When C11H9BrN2O2 (P-1, No. 2) is calculated with r²SCAN+rVV10, the me* at 13° from [11−1] is 5.1 m_e, the electron mass 13° off the a-axis is 8.1 m_e and the electron effective mass at 20° from the b axis is 25 m_e.
When Ag2Au9Zn (P4/mmm, No. 123) is calculated with r²SCAN, the CIELAB lightness is 89, the CIELAB a* (+ red, − green) is 6, the b* coordinate in CIELAB colour space is 30 and the C* value in CIELAB color space is 30.
When Au8InSi2 (C2/m) is calculated with r²SCAN, the σ_abs/V for a small spherical nanoparticle in water at λ = 400–700 nm is 16 μm²/μm³ and the σ_abs/V for a small spherical nanoparticle in water at λ = 700–1350 nm is 3.4 μm²/μm³.
We ran r²SCAN on Ag3Mg2P5O16 (P2/c, No. 13) and found that its ⟨q_Bader⟩(Ag) is 0.73 e, its ⟨q_Bader⟩(Mg) is 1.79 e, its ⟨q_Bader⟩(P) is 3.88 e and its ⟨q_Bader⟩(O) is -1.57 e.
When Mg5Pd4Ag (P4/mmm, No. 123) is calculated with r²SCAN, the σ_abs/V for a small spherical nanoparticle in water at λ = 400–700 nm is 31 μm²/μm³ and the σ_abs/V for a small spherical nanoparticle in water at λ = 700–1350 nm is 1.8 μm²/μm³.
We ran r²SCAN on Zr3B4 (Immm, No. 71) and found that its ρλ product along the least favorable axis is 25.1 ×10⁻¹⁶ Ω m² and its spin polarization of the current is 3 %.
We ran r²SCAN+rVV10 on C20H12O5W (P-1, No. 2) and found that its mean Bader atomic volume of tungsten is 13.0 Å³, its mean Bader atomic volume of hydrogen is 6.7 Å³, its mean Bader atomic volume of carbon is 11.0 Å³ and its mean Bader atomic volume of oxygen is 18.8 Å³.
When Pd5In2 (Pnma, No. 62) is calculated with r²SCAN, the E_form is -0.53 eV per atom.
When α-dizirconium oxide phosphate is calculated with HSE06, the computed direct band gap is 6.23 eV and the bandgap calculated with spin–orbit coupling (SOC) is 6.05 eV.
We ran r²SCAN+rVV10 shifted to the HSE06 gap on RbCdRhBr6 (P312, No. 149) and found that its long-wavelength index of refraction is 1.94, its optical dielectric constant is 3.77, its real part of the complex refractive index at 589 nm is 2.03, its long-wavelength Δn is 0.051, its birefringence at 589 nm is 0.069 and its constringence is 13.
We ran r²SCAN on Sr3Ni4As4 (Immm, No. 71) and found that its σ_abs/V for a small spherical nanoparticle in water at λ = 400–700 nm is 27 μm²/μm³ and its σ_abs/V for a small spherical nanoparticle in water at λ = 700–1350 nm is 7.7 μm²/μm³.
When CaCeReH6 (F-43m) is calculated with r²SCAN, the VB effective density of states at 300 K is 2.7e+21 cm^-3, the ΔE to next VB (same spin) is 0.98 eV and the energy offset to the valence-band maximum of the other spin channel is 0.95 eV.
When C13H20Cl2N2Ru (Cc) is calculated with r²SCAN+rVV10, the E(VB) − E(VB−1) is 0.00 eV.
When ErNb6Sn5 (R-3m, No. 166) is calculated with r²SCAN, the E_form is -0.36 eV per atom.
When V4OF11 (P1, No. 1) is calculated with HSE06, the largest sphere-integrated V moment magnitude is 1.53 μ_B and the largest sphere-integrated O moment magnitude is 0.17 μ_B.
When CsAuBrCl2 (I4/mmm, No. 139) is calculated with r²SCAN+rVV10, the mean Bader atomic volume of cesium is 38.7 Å³, the mean Bader atomic volume of gold is 20.6 Å³, the mean Bader atomic volume of bromine is 34.8 Å³ and the mean Bader atomic volume of chlorine is 29.7 Å³.
We ran r²SCAN+rVV10 on RbSnPS4 (P21/m) and found that its distance to the convex hull is 13 meV per atom, its cohesive energy per atom is 3.63 eV per atom, its ρ is 3.37 g/cc and its formation energy E_f calculated with spin–orbit coupling (SOC) is -0.746 eV per atom.
We ran r²SCAN on TiNb5 (Cmmm, No. 65) and found that its ε′(633 nm) is -4.2 and its imaginary dielectric function ε2(633 nm) is 15.
When Sr2RhPdZn (Imm2, No. 44) is calculated with r²SCAN, the rigidity modulus is 26.8 GPa, the modulus of elasticity is 69.9 GPa, the Poisson's ratio σ is 0.30, the ρ is 6.44 g/cc, the bulk modulus is 59.0 GPa and the universal anisotropy index (5G_V/GR + KV/KR − 6) is 0.39.
When La2RhB10 (Pbam, No. 55) is calculated with r²SCAN, the compression modulus is 190 GPa.
Experiment gives La3WO6Cl3 (P63/m) an optical gap of 3.84 eV (powder, diffuse reflectance). We ran r²SCAN+SOC on La3WO6Cl3 (P63/m, No. 176) and found that its r2SCAN band gap with spin-orbit coupling is 3.59 eV.
We ran r²SCAN on Ni5Pt4Cu (C2/m, No. 12) and found that its Ni-site μ_spin magnitude (incl. SOC) is 0.90 μ_B, its Pt-site μ_spin magnitude (incl. SOC) is 0.32 μ_B and its total spin mag. moment incl. SO coupling is 5.42 μB per formula unit.
We ran r²SCAN+rVV10 on C8H7NO4S (P-1, No. 2) and found that its Vzz at the N nucleus is -2.38 ×10²¹ V/m², its η of the EFG at N is 0.25, its N quadrupolar coupling magnitude is 1.18 MHz, its highest ν_NQR(N) is 0.956 MHz, its Vzz at the S nucleus is -22.1 ×10²¹ V/m² and its η of the EFG at S is 0.86.
We ran r²SCAN+rVV10 on Tl3PaPu3Se8 (R-3m, No. 166) and found that its hole eff. mass (ab plane) is 25 m_e.
We ran r²SCAN on TiMoCu (P4/nmm, No. 129) and found that its compression modulus is 184 GPa.
When SrPdIn2 (Cmcm, No. 63) is calculated with r²SCAN, the density of electronic states at εF is 0.40 per eV per atom.
When YRh2In (P4/mmm, No. 123) is calculated with r²SCAN, the mean Bader atomic volume of yttrium is 14.0 Å³, the mean Bader atomic volume of rhodium is 21.2 Å³ and the mean Bader atomic volume of indium is 16.2 Å³.
We ran r²SCAN on HfTiMoCu (P4mm, No. 99) and found that its 11 component of the elastic stiffness tensor in Voigt notation is 230 GPa, its 12 component of the elastic stiffness tensor in Voigt notation is 129 GPa, its 13 component of the elastic stiffness tensor in Voigt notation is 102 GPa, its 33 component of the elastic stiffness tensor in Voigt notation is 204 GPa, its 44 component of the elastic stiffness tensor in Voigt notation is 41.9 GPa and its 66 component of the elastic stiffness tensor in Voigt notation is 42.3 GPa.
When CsLaZn2Br8 (R-3, No. 148) is calculated with r²SCAN+rVV10, the number of 5p electrons per cesium atom in filled states is 6.0, the Cs 5p-band center vs. VBM (occupied states) is -6.70 eV, the number of 5d electrons per lanthanum atom in filled states is 1.5, the number of 4f electrons per lanthanum atom in filled states is 0.2, the La 4f-band center vs. VBM (occupied states) is -1.47 eV and the number of 3d electrons per zinc atom in filled states is 10.
We ran r²SCAN on Sc5CO5 (C2/m) (remark: metallic, and in good metals electrons carry most of the heat) and found that its Wiedemann–Franz estimate of κe at T = 300 K is 30 W m-1 K-1, its ratio of bulk modulus to shear modulus is 1.46, its longitudinal wave speed cL is 9.02 km/s, its transverse sound velocity is 5.39 km/s, its average acoustic velocity is 5.97 km/s, its T_Debye is 777 K and its minimum lattice thermal conductivity κ_min is 2.1 W m-1 K-1.
When ScCoP (P21/m, No. 11) is calculated with r²SCAN, the mean Bader atomic volume of scandium is 10.0 Å³, the mean Bader atomic volume of cobalt is 12.6 Å³ and the mean Bader atomic volume of phosphorus is 18.4 Å³.
We ran r²SCAN on MoRh2B4 (Immm, No. 71) and found that its closest B–B contact distance is 1.80 Å, its distance between the nearest rhodium and boron atoms is 2.17 Å and its distance between the nearest molybdenum and boron atoms is 2.42 Å.